GGA-PBE predicts that the (110) surface of RbAu in Pm-3m (14.8 Å film) has a surface energy of 0.15 J/m2.
PBE+D3 gives neutral antisite tellurium on the sulfur sublattice (Te_S) in Zn3SSeTe in #156 (24-atom host supercell, chemical potentials taken from the elemental phases) (remark: doubtful: it includes the strain energy of another functional's geometry) a defect formation energy of 0.85 eV.
GGA-PBE gives the orthorhombic lanthanum indate(001) surface in #62 (5.8 Å thick layer) a calculated band gap of 2.31 eV.
WC gives an ultrathin sheet of LaYC2I2 in #8 (thickness 1 layer) (remark: doubtful) a work function of 4.53 eV.
GGA-PBE gives ordered In0.5Ga0.25Al0.25N in #8 a lattice constant a of 12.37 Å, a lattice constant b of 3.360 Å, a lattice constant c of 5.871 Å, a density of 5.884 g/cm³, a mean distance to the nearest neighbour of 1.993 Å and a β of the conventional cell of 117.8 °.
GGA-PBEsol gives a neutral vacant hafnium site (Va_Hf) (next to 1 C and 5 N) in Hf4CN3 in #65 (32-atom host supercell, chemical potentials taken from the elemental phases) a defect formation energy of 3.43 eV.
GGA-PBE gives TiPdSi2 in #31 a density of states within about 0.2 eV of the Fermi level of 0.431 states/eV per atom.
EAM (force field) predicts that the CuAu-type NiPt(110) surface (9.5 Å thick layer) has a surface energy of 2.48 J/m2.
DFT-LDA gives a neutral vacant sulfur site (Va_S) in molybdenite (molybdenum disulphide) in #194 (Mo-rich environment, 24 atoms per supercell) (remark: doubtful: it includes the strain energy of another functional's geometry) a defect formation energy of 1.78 eV.
optB88-vdW predicts that a neutral vacant oxygen site (Va_O) (3-fold site) in ordered Hf0.75Ti0.25O2 in #121 (24-atom host supercell, chemical potentials taken from the elemental phases) has a defect formation energy of 6.52 eV.
PBE+D3(BJ) predicts that phosphorus replacing sulfur (P_S) (site 2 of 3) in NbWS3Se in #25 (dopant: P, 8.33%) has a density of states within about 0.4 eV of the Fermi level of 0.460 states/eV per atom.
HSE06@PBE predicts that an ultrathin sheet of SnSSe in #156 (thickness 1 layer) has a calculated band gap of 1.59 eV. Measurements on SnSSe (alloy, P-3m1) find a band gap of 1.59 eV (nanostructure, diffuse reflectance).
SevenNet-0 (machine-learned potential) gives magnesium replacing antimony (Mg_Sb) (3-fold site) in Sb2SSeI2 in #31 (1 out of 8) (remark: doubtful: it includes the strain energy of another functional's geometry) a substitution energy of -1.49 eV.
r²SCAN predicts that molybdenum mononitride in #194 has a density of states within about 0.4 eV of the Fermi level of 0.397 states/eV per atom.
DFT-LDA gives Sc2TiSiO7 in #8 a volume of 11.8 Å³/atom.
r²SCAN predicts that the calcium acetylide-I(110) surface (13.5 Å thick layer) has an ionization energy of 5.17 eV.
GGA-PBEsol gives the (110) surface of Li3Cd in Fm-3m (13.9 Å film) a surface energy of 0.65 J/m2.
HSE06@PBE predicts that the ordered Mg0.25Cd0.5Zn0.25S(11-20) surface in #156 (4.0 Å thick layer) has a calculated smallest direct gap of 3.822 eV.
GGA-PBEsol gives Sb substituting for Si (next to 1 C) in Si3CGe2 in P3m1 (1 in 12) a substitution energy of 1.67 eV.
PW91 gives neutral antisite silicon on the germanium sublattice (Si_Ge) in CoNiGeSi in #31 (calculated in a cell of 32 atoms) a density of states within about 0.4 eV of the Fermi level of 0.372 states/eV per atom.
PBE+D3(BJ) gives an ultrathin sheet of TaSnS2Se2 in #6 (2-layer slab) a work function of 5.42 eV.
revPBE+D3(BJ) predicts that carbon replacing nitrogen (C_N) (next to 4 Ge) in ordered Ge2.5Si0.5N4 in #216 (dopant: C, 3.12%) has a net spin moment of the cell of 0.999 μB and a largest spin moment on one atom of 0.210 μB.
PET-MAD-S 1.6+D3(BJ) (machine-learned potential) gives W2MoS5Se in #8 an energy of formation of -0.97 eV/atom.
r²SCAN gives the (11-20) surface of Zr3MoN4 in P-6m2 (6.2 Å film) a work function of 3.68 eV.